We ran PBEsol on orthorhombic GaCoMgO4 (space group No. 74) and found that its optical reflectivity at a wavelength of 589 nm is 19.59 %, its refractive index n (λ = 589 nm) is 2.437, its imaginary part of the refractive index at 589 nm is 0.556, its refractive index n (λ = 193 nm) is 1.306 and its imaginary part of the refractive index at 193 nm is 0.879.
We ran r2SCAN+D3(BJ) on C12H10Cl2CdN2O4 (space group P-1) and found that its D_calc is 2.115 g/cm3, its average nearest-neighbor distance is 1.269 Å, its lattice parameter a is 3.705 Å, its lattice parameter b is 6.529 Å, its unit-cell edge length c is 14.23 Å and its average Cd-site bond length (6 nearest neighbors) is 2.539 Å.
We ran GW (G₀W₀@r2SCAN) on Bi2SiN2O2 (space group P-3m1) and found that its computed VBM–CBM gap is 1.90 eV.
In experiments on C7H5ClO2 (P21), the volume is 11.10 Å³/atom (298 K, diffraction). We ran rVV10 on C7H5ClO2 (space group P21) (remark: doubtful: the cell isn't fully relaxed) and found that its average volume per atom is 10.4 Å³/atom.
When trigonal Ga2TeS (space group No. 156) (P3m1 configuration, 17% heteroatomic pairs) is calculated with PBEsol+D3(BJ) (remark: doubtful: it includes the strain energy of another functional's geometry), the formation enthalpy is -0.43 eV atom⁻¹.
We ran HSE06+D3 on monoclinic C3BrN (space group No. 11) (at p = 2 GPa) and found that its CBM effective mass is 0.85 m_0.
We ran PET-OMat-S (machine-learned potential) on rhombohedral Zn2AgBa (space group No. 166) and found that its lowest optical phonon frequency at Γ (imaginary shown as negative) is 39.82 cm-1.
We ran MACE-MPA-0 (machine-learned potential) on tetragonal CdCs2F4 (space group No. 139) and found that its Voigt–Reuss–Hill shear modulus is 12.46 GPa, its VRH-averaged elastic modulus E is 32.80 GPa, its C11 is 56.56 GPa, its C12 is 16.71 GPa, its C13 is 18.57 GPa and its C33 is 47.08 GPa.
We ran WC on orthorhombic LuLaO3 (space group No. 74) (remark: doubtful: it includes the strain energy of another functional's geometry) and found that its formation enthalpy is -3.61 eV atom⁻¹.
We ran r²SCAN on rhombohedral NiCo3Pt (space group No. 160) (-0.75% [010] uniaxial strain) and found that its total magnetic moment per atom is 1.31 μ_B/atom.
We ran PET-OMat-S (machine-learned potential) on A15 AuV3 and found that its longitudinal wave velocity of the polycrystalline aggregate is 5.023 km/s, its vt (polycrystal) is 2.393 km/s and its elastic Debye temperature θD is 328.9 K.
We ran PBEsol on hexagonal Lu2AsTe (space group No. 194) and found that its lowest optical phonon frequency at Γ (imaginary shown as negative) is 58.14 cm-1.